According to r2SCAN, Zn₃Be₂O₅ in P2₁ has a calculated E_g (direct) of 2.83 eV. According to r2SCAN, CoMo₆Se₈ in R3̄ has a crystal density of 6.95 g cm⁻³, a formation energy with respect to competing phases of 101 meV per atom, a cohesive energy of the solid of 4.41 eV/atom and a DOS at E_F of 0.53 per eV per atom. According to the RPA on formation and cohesion (on r2SCAN's orbitals), CoPt₂ in I4₁/amd has an E_coh (RPA) of 5.28 eV/atom. According to r2SCAN, Cu₆RuO₈ in P1̄ has a crystal density of 6.05 g cm⁻³ and a cohesive energy of the solid of 4.29 eV/atom. According to r2SCAN, Nb₆NiCu in Pm3̄ has a mean atomic volume of 16.4 Å³ per atom. At the r2SCAN level, AuBe in P213 shows a net magnetization of 0.00 μB per atom. At the r2SCAN level, Mg₃NbO₅ in C2/m shows a mean atomic volume of 10.5 Å³ per atom. According to r2SCAN+rVV10, MgAl₂TeSe₃ in Pnma has a mean atomic volume of 23.9 Å³ per atom. According to r2SCAN, Gd2Hf2O7 in Fd-3m has a ΔH_f of -3.82 eV/atom. According to G0W0 with spin-orbit coupling, cubic plumbous fluoride has a calculated energy gap of 6.73 eV. Experimentally, it has a band gap of 5.84 eV (298 K, reflectance). At the HSE06 level, Ni₇O₈ in Fm3̄m shows a largest atomic magnetic moment of 1.68 Bohr magnetons, a magnetic polarization J of 0.00 T and an energy of the lowest non-ferromagnetic order relative to the ferromagnetic state of -101 meV per magnetic atom. According to r2SCAN, BaRh₂SiS₆ in P1 has a calculated E_g (direct) of 1.16 eV. According to r2SCAN, TiNbAs in Pnma has a crystal density of 7.16 g cm⁻³, a formation energy with respect to competing phases of -12 meV per atom, a cohesive energy of the solid of 5.47 eV/atom and a DOS at E_F of 0.49 per eV per atom. At the r2SCAN level, the (001) surface plane of Cr₂Nb₈O₇ in I4/mmm (treated as non-magnetic) shows a γ_surf of 1.31 J/m2. At the r2SCAN level, MoB₂O₆ in P1 shows a B_0 of 40 GPa. At the r2SCAN level, CoGaAl in P2/m shows a mean atomic volume of 14.4 Å³ per atom.